DFT results

* iron thiogallate [P-42m, no. 111]: r2SCAN (remark: not the ground state) volume 20.9 Å³ per atom [experimental value: FeGa2S4 (P-3m1): volume 19.91 Å³/atom (diffraction)]
* AlBP2 [P-4m2, no. 115]: GW (G0W0@PBE) computed band gap 1.32 eV
* Cu3SrZn2 [P6/mmm, no. 191]: SevenNet-0 (machine-learned potential) (remark: without LO-TO splitting) highest zone-center phonon frequency 210 cm⁻¹
* AlGa2InP4 [R3m, no. 160]: r2SCAN lattice constant a 3.935 Å, lattice constant c 38.74 Å, density 3.884 g/cm³, mean distance to the nearest neighbour 2.381 Å
* Co2FeNiZr2 [C2/m, no. 12]: PBEsol longitudinal speed of sound in a polycrystal 5.939 km/s, transverse speed of sound in a polycrystal 3.186 km/s, elastic Debye temperature 445.8 K
* Br2K [C2/m, no. 12], (100) in-plane biaxial strain of +4.5%: AM05 (remark: without LO-TO splitting) highest zone-center phonon frequency 205 cm⁻¹
* InGa4P5 [R3m], +2% uniaxial strain along [0001]: PBEsol (remark: without LO-TO splitting) highest zone-center phonon frequency 372 cm⁻¹
* Ga2LaNi2Sc [C2/m, no. 12]: PET-OMat-S (machine-learned potential) volume 18.5 Å³ per atom
* BiCsK2O4 [I-42m, no. 121], external pressure of 5 GPa: PBEsol volume 19.5 Å³ per atom
* AgLiSb2Sr2 [P-6m2, no. 187]: PBEsol elastic constant C13 22.19 GPa, elastic constant C33 50.98 GPa, elastic constant C44 29.29 GPa, Poisson's ratio (Hill average) 0.210, longitudinal speed of sound in a polycrystal 3.917 km/s, transverse speed of sound in a polycrystal 2.373 km/s
* AuCuGeLa2SnZn4 [Amm2, no. 38]: HSE06 volume 20.7 Å³ per atom
* MgHf2Zn [P4mm]: vdW-DF2 formation energy -0.09 eV per atom
* nickel niobate [C2/m, no. 12]: HSE06 density 5.184 g/cm³, mean distance to the nearest neighbour 1.858 Å, lattice constant a 9.780 Å, lattice constant b 3.725 Å, lattice constant c 6.590 Å, β of the conventional cell 114.7 °
* Ga2Al3P4As [Imm2], at 2 GPa: HSE06 lowest optical phonon at the zone centre (negative if imaginary) 79.88 cm⁻¹
* lanthanum phosphate [I4_1/a, no. 88]: PBEsol static dielectric constant 16.8 [experimental value: LaPO4 (P21/c): static permittivity 11.1 (ceramic, microwave frequency)]
* WMo2SSe5 [Cm]: r2SCAN+rVV10 lattice constant a 17.06 Å, lattice constant b 3.283 Å, lattice constant c 6.783 Å, density 7.306 g/cm³, mean distance to the nearest neighbour 2.487 Å, β of the conventional cell 106.1 °
* AlGa2Zr [P4/mmm, no. 123]: LDA lowest optical phonon at the zone centre (negative if imaginary) 120.9 cm⁻¹
* beryllium sulfide [P-3m1, no. 164]: rev-vdW-DF2 (remark: doubtful: two programs disagree under rev-vdW-DF2) lattice thermal conductivity along the c axis at 300 K 3.392 W/(m K)
* CdMg4Se5 [R3m, no. 160]: PBEsol+D4 mean electron effective mass 0.16 electron masses
* iron mononitride [I4/mmm, no. 139]: PBEsol density of states within about 0.4 eV of the Fermi level 1.146 states/eV per atom, largest spin moment on one atom 1.989 μB
* Cu8NbTaTi2 [C2/m, no. 12]: r2SCAN formation energy -0.07 eV per atom
* zinc blende copper(I) bromide: QSGW computed smallest direct gap 3.339 eV [experimental value: band gap 3.08 eV (γ, 0 K, direct)]
* B4P3Sb [Amm2, no. 38], [100] axis strained uniaxially by +0.75%: GFN1-xTB (tight binding) energy relative to the unstrained cell 0.654 meV/atom, uniaxial stress, positive in tension 2.124 GPa
* BiGaO4 [Cmmm, no. 65]: PBEsol (remark: doubtful) lowest optical phonon at the zone centre (negative if imaginary) 88.08 cm⁻¹
* B2Co3Sc [P6/mmm, no. 191]: r2SCAN volume 10.0 Å³ per atom [experimental value: volume 10.27 Å³/atom (diffraction)]
* CdN2Zr [R-3m, no. 166]: HSE06 computed smallest direct gap 3.337 eV, hole mass (harmonic mean over directions) 0.573 m_e
* C40 chromium disilicide, [11-20] axis strained uniaxially by +1.5%: PBEsol lowest optical phonon at the zone centre (negative if imaginary) 203.5 cm⁻¹
* Sn2ClF5 [I4mm]: SCAN0 computed smallest direct gap 5.746 eV
* AuI [C2/m]: rVV10 lowest optical phonon at the zone centre (negative if imaginary) 35.48 cm⁻¹
* rock salt gallium telluride, (001) in-plane biaxial strain of +1.5%: PBEsol (remark: without LO-TO splitting) highest zone-center phonon frequency 115 cm⁻¹ [experimental value: unstrained GaTe (C2/m): highest zone-centre phonon 284 cm⁻¹ (Raman scattering)]
* CsCl-type MnPd, (110) in-plane biaxial strain of +2%: mBEEF (remark: not the ground state; doubtful) mean Fermi velocity 5.532 10⁵ m/s
* Ge2Re3Sn [P6/mmm, no. 191], cell parameters taken from Mn3SnGe2: HSE12s (remark: doubtful: it relaxed to a cell whose proportions differ from the given one's by over 8%) computed band gap 0.00 eV